{"compound": "Ca2Au2Pb", "space_group": "P4/mbm", "experimental value": "volume = 24.72 Å³/atom (293 K, diffraction)", "method": "PET-OMAD-S (machine-learned potential)", "volume [Å³/atom]": 24}
{"compound": "hexagonal Pb4In3MgNa8", "space_group": "P-6m2, no. 187", "method": "PET-OMAD-S (machine-learned potential)", "volume [Å³/atom]": 30}
{"compound": "orthorhombic Ga2Zr", "space_group": "Cmmm, no. 65", "experimental value": "volume = 17.69 Å³/atom (diffraction)", "method": "DFT (PBE)", "volume [Å³/atom]": 18}
{"compound": "trigonal MoW2", "space_group": "P-3m1, no. 164", "method": "DFT (PBEsol)", "volume [Å³/atom]": 16}
{"compound": "zinc blende cadmium selenide", "experimental value": "CdSe (P63mc): volume = 28.05 Å³/atom (diffraction)", "method": "revPBE+D3(BJ)", "volume [Å³/atom]": 28}
{"compound": "cubic Sn2Au", "space_group": "Fm-3m, no. 225", "experimental value": "Sn2Au (Pbca): volume = 23.72 Å³/atom (diffraction)", "method": "DFT (PBEsol)", "volume [Å³/atom]": 25}
{"compound": "α-PbO2-type titania", "experimental value": "TiO2 (P42/mnm): volume = 10.39 Å³/atom (diffraction)", "method": "Buckingham (force field)", "volume [Å³/atom]": 10}
{"compound": "monoclinic In2Mg3SiO8", "space_group": "Cm, no. 8", "method": "DFT (PBE)", "volume [Å³/atom]": 12}
{"compound": "orthorhombic ordered Si0.5Ge0.5", "space_group": "Pmma, no. 51", "method": "DFT (PBE)", "volume [Å³/atom]": 22}
{"compound": "tetragonal VO2 (vanadium dioxide)", "space_group": "I41/amd, no. 141", "experimental value": "VO2 (P21/c): volume = 9.84 Å³/atom (diffraction)", "method": "DFT (LDA)", "volume [Å³/atom]": 10}
{"compound": "zinc blende gallium antimonide", "space_group": "F-43m, no. 216", "method": "DFT (LDA)", "volume [Å³/atom]": 28}
{"compound": "t-zirconium oxide", "experimental value": "volume = 11.13 Å³/atom (diffraction)", "method": "DFT (LDA)", "volume [Å³/atom]": 11}
{"compound": "SnGeSi14", "space_group": "Cm", "method": "DFT (r2SCAN)", "volume [Å³/atom]": 21}
{"compound": "orthorhombic VHf2C3", "space_group": "Immm, no. 71", "method": "PET-OMat-S (machine-learned potential)", "volume [Å³/atom]": 11}
{"compound": "cubic HgTe (mercuric telluride)", "space_group": "F-43m, no. 216", "experimental value": "volume = 33.50 Å³/atom (diffraction)", "method": "PBE+D4", "volume [Å³/atom]": 35}
{"compound": "trigonal GaMoSi", "space_group": "P3212, no. 153", "method": "DFT (PBE)", "volume [Å³/atom]": 15}